First-principles data

[HSE06] RbSc3Ta2W2O16 (space group P2/c): V/N = 13 A^3/atom
[r2SCAN] rhombohedral lutetium copper oxide LuCuO2 (space group R-3m, #166): modulus of rigidity = 40 GPa, Young's modulus E = 108 GPa
[r2SCAN] HfSiAs (space group Pnma), (011) surface: E_vac − EF = 4.8 eV
[r2SCAN+rVV10] (100)-oriented tetragonal MgCN2 surface (space group I-42d, #122): ionization energy = 4.4 eV
[r2SCAN+rVV10] GeSi15C16 (space group Pmm2): modulus of rigidity = 200 GPa, Young's modulus E = 464 GPa
[r2SCAN+rVV10] orthorhombic rubidium copper aluminum sulfide Rb2Cu3AlS4 (space group Ibam, #72): mass density = 4.26 g/cm3, signed distance to the hull of all other phases (positive above) = 5 meV per atom, cohesion energy = 3.97 eV atom⁻¹
[HSE06+D3] Cd4Al6Te13 (space group I-43m): V/N = 36 A^3/atom
[r2SCAN] tetragonal yttrium aluminum silicide YAlSi (space group I4_1md, #109): V/N = 20 A^3/atom [observed: YAlSi (Cmcm): volume = 19.57 Å³/atom (diffraction)]
[r2SCAN] (010)-oriented orthorhombic Hf-Ti-Al compound HfTi2Al surface (space group Cmcm, #63): surface energy per unit area = 2.0 J m-2
[r2SCAN] m-Nb12O29, neutral O vacancy: change in total supercell magnetisation on introducing a vacancy = 1.94 μ_B
[r2SCAN] orthorhombic hafnium zirconium silicide Hf3ZrSi2 (space group Cmmm, #65): modulus of rigidity = 105 GPa, Young's modulus E = 254 GPa
[r2SCAN] tetragonal AgBiOS (space group P4/nmm, #129): mass density = 8.48 g/cm3, signed distance to the hull of all other phases (positive above) = 11 meV per atom, cohesion energy = 3.44 eV atom⁻¹